Calculated properties

According to DFT-r2SCAN, ZnGeSiO5 (space group Pc) has a magnetic moment per atom of 0.00 Bohr magnetons per atom.
At the r²SCAN+U level, delafossite FeCuO₂ (space group R-3m) shows a magnetic moment per atom of 0.00 Bohr magnetons per atom. Experiment gives it a saturation moment per atom of 1.25 μB (delafossite, rhombohedral, powder, in a saturating field, 8 K, pulsed-field magnetization).
At the r²SCAN+U level, CuO (space group P2₁/c) shows a magnetic moment per atom of 0.00 Bohr magnetons per atom.
According to DFT-r2SCAN, Ta₂NdRbO₆ (space group Cm) (remark: 4f moments left out) has a magnetic moment per atom of 0.01 Bohr magnetons per atom.
According to DFT-r2SCAN, BiAlK (space group Amm2) has a magnetic moment per atom of 0.00 Bohr magnetons per atom.
According to DFT-r2SCAN, ThMnSiH (space group P4/nmm) has a magnetic moment per atom of 0.00 Bohr magnetons per atom.
According to r²SCAN+rVV10, VTaSbTe₆ (space group C2/c) has a magnetic moment per atom of 0.00 Bohr magnetons per atom.
According to r²SCAN+rVV10, CuSbSe₂ (space group P3m1) has a magnetic moment per atom of 0.00 Bohr magnetons per atom.
According to r²SCAN+rVV10, Ca₆As₂S₃ (space group C2/m) has a magnetic moment per atom of 0.00 Bohr magnetons per atom.
According to DFT-r2SCAN, Ga₂Mn₃Li₄Te₉ (space group C2) has a magnetic moment per atom of 0.72 Bohr magnetons per atom.
According to DFT-r2SCAN, Ca4AuSb3 (space group Fdd2) has a magnetic moment per atom of 0.00 Bohr magnetons per atom.
According to DFT-r2SCAN, ZrCo3Ge3 (space group Cmcm) has a magnetic moment per atom of 0.41 Bohr magnetons per atom.
According to DFT-r2SCAN, Zn₄Rh₄La₃ (space group Immm) has a magnetic moment per atom of 0.00 Bohr magnetons per atom.
According to DFT-r2SCAN, CoMnGe₂ (space group P2₁) has a magnetic moment per atom of 0.00 Bohr magnetons per atom.
At the DFT-r2SCAN level, TiZr₂LaN₅ (space group Pnma) shows a magnetic moment per atom of 0.00 Bohr magnetons per atom.
At the DFT-r2SCAN level, FeGe₂ (space group Cmce) shows a magnetic moment per atom of 0.00 Bohr magnetons per atom.